DFT results

CaIrIn$_{4}$ (#51) by vdW-DF2 => mean atomic volume 26 Å^3/atom
Sc8Te9Se3 (Pm) by r2SCAN meta-GGA => mean atomic volume 26 Å^3/atom
InGeTe3 (P-31m) by DFT-LDA => mean atomic volume 30 Å^3/atom
Sc3Ru2Co (Cmmm) by r2SCAN meta-GGA => mean atomic volume 16 Å^3/atom
ZnSc$_{2}$SnN$_{4}$ (#6) by DFT (PBEsol) => mean atomic volume 14 Å^3/atom
Ta$_{2}$TiCr$_{3}$P$_{3}$ (#38) by r2SCAN meta-GGA => mean atomic volume 13 Å^3/atom
tetragonal BaO$_{2}$ (#139) by DFT (PBEsol) => mean atomic volume 16 Å^3/atom [lab value: volume = 16.33 Å³/atom (diffraction)]
CsCu$_{3}$STe (#8) by DFT (PBEsol) => mean atomic volume 30 Å^3/atom
AlBiO$_{4}$ (#65) by HSE06 hybrid DFT => mean atomic volume 11 Å^3/atom
Sr$_{2}$PtLi (#8) by PET-OMat-S (machine-learned potential) => mean atomic volume 33 Å^3/atom
Al5As3Sb2 (Cm) by HSE06 hybrid DFT => mean atomic volume 25 Å^3/atom
Ag$_{7}$Cu$_{2}$ (#12) by r2SCAN+SOC => mean atomic volume 16 Å^3/atom
LaPtPd4 (Cmmm) by r2SCAN meta-GGA => mean atomic volume 18 Å^3/atom
MoPt$_{3}$Ni$_{3}$ (#176) by r2SCAN meta-GGA => mean atomic volume 13 Å^3/atom
Zr4HfWPd2Si8 (Cm) by r2SCAN meta-GGA => mean atomic volume 16 Å^3/atom
LaSO (#64) by r2SCAN meta-GGA => mean atomic volume 19 Å^3/atom [lab value: volume = 19.43 Å³/atom (diffraction)]
Y3Sb2Se (P-3m1) by r2SCAN meta-GGA => mean atomic volume 28 Å^3/atom
ScHfAg (#62) by r2SCAN+SOC => mean atomic volume 21 Å^3/atom
RbBa$_{2}$BiO$_{5}$ (#71) by HSE06 hybrid DFT => mean atomic volume 19 Å^3/atom
RuNi2Cu2 (R-3m) by MACE-MPA-0 (machine-learned potential) => mean atomic volume 12 Å^3/atom
NbMo3Al4 (I4mm) by r2SCAN+SOC => mean atomic volume 16 Å^3/atom
NaLiO2 (P63/mmc) by r2SCAN meta-GGA => mean atomic volume 10 Å^3/atom
V$_{6}$FeIr (#200) by PET-OMat-S (machine-learned potential) => mean atomic volume 13 Å^3/atom
BaSr2Cu3As3 (R32) by r2SCAN meta-GGA => mean atomic volume 23 Å^3/atom